DFT results

compound & symmetry & system & method & remark & result & lab value \\
\hline
GaBiIn2S6 & Cm & - & rVV10 & - & harmonic mean of the directional hole effective masses 0.840 m_e; highest phonon frequency at q = 0 for the cell used in the calculation 318.9 1/cm & - \\
CaSnSeO6 & P312 & - & DD-RSH-CAM & - & calculated band gap E_g 6.25 eV & - \\
cubic Cu-In compound CuIn2 & Fm-3m, #225 & - & LDA & - & N(E) within ~0.2 eV of E_F 0.322 states/eV per atom; mean carrier speed at the Fermi energy 13.04 10⁵ m/s & - \\
MnZnSn & P4/nmm & - & HSE06 & not the ground state & N(E) within ~0.2 eV of E_F 0.312 states/eV per atom; spin polarisation in the vicinity of the Fermi level -19.00 %; highest spin moment of any atom 4.259 μB & - \\
monoclinic Cu2BeGeTe2Se2 & C2, #5 & - & HSE06 & - & mixing energy relative to BeCu2GeTe4 and BeCu2GeSe4 in the I-4 structure 23.63 meV per atom & - \\
tetragonal GaAgSiSe4 & I-4, #82 & - & r2SCAN & without LO-TO splitting & maximum zone-center phonon frequency (no LO-TO splitting) 408 1/cm & - \\
AgLiSn2Br6 & R3 & on the lattice of NaLiSn2Br6 & r2SCAN & - & mean nearest-neighbor separation 2.741 Å; avg. NN distance at the Ag site (6 neighbors) 2.902 Å & - \\
orthorhombic Y3TaN4 (yttrium tantalum nitride) & Cmmm, #65 & - & OFR2 & - & average volume per atom 13.0 Å3/atom & - \\
spinel magnesium orthogermanate & - & uniaxially strained by +1.5% along [001] & vdW-DF2 & without LO-TO splitting & maximum zone-center phonon frequency (no LO-TO splitting) 673 1/cm & unstrained Mg2GeO4 (Fd-3m): highest zone-centre phonon 777 cm⁻¹ (powder, Raman) \\
HgGa2Se2Te2 & C2 & - & HSE06 & without LO-TO splitting & maximum zone-center phonon frequency (no LO-TO splitting) 241 1/cm & - \\
orthorhombic AlIn4P4Sb & Imm2, #44 & - & PET-OMAD-S (machine-learned potential) & - & bulk modulus K 62 GPa & - \\
orthorhombic Mn-Pt compound MnPt5 & Cmmm, #65 & (010) biaxial strain, ε_∥ = +2%, ε_⊥ = 0 & r2SCAN+rVV10 & - & N(E) within ~0.2 eV of E_F 0.811 states/eV per atom; spin polarisation in the vicinity of the Fermi level 20.56 %; highest spin moment of any atom 4.225 μB & - \\
tetragonal SnPb2S2Se & I4/mmm, #139 & - & PET-MAD-S 1.6 (machine-learned potential) & - & lowest optical phonon frequency at Γ (imaginary shown as negative) -33.39 1/cm & - \\
hexagonal PtMg3Si3Ge2 & P-62m, #189 & - & HISS & - & N(E) within ~0.2 eV of E_F 0.245 states/eV per atom & - \\
monoclinic Hf-Pt-Zn-Hg compound Hf2Pt2ZnHg & C2/m, #12 & - & SevenNet-l3i5 (machine-learned potential) & without LO-TO splitting & maximum zone-center phonon frequency (no LO-TO splitting) 205 1/cm & - \\
monoclinic AlGa3NSbAs2 & Pm, #6 & - & HISS & - & calculated band gap E_g 0.00 eV & - \\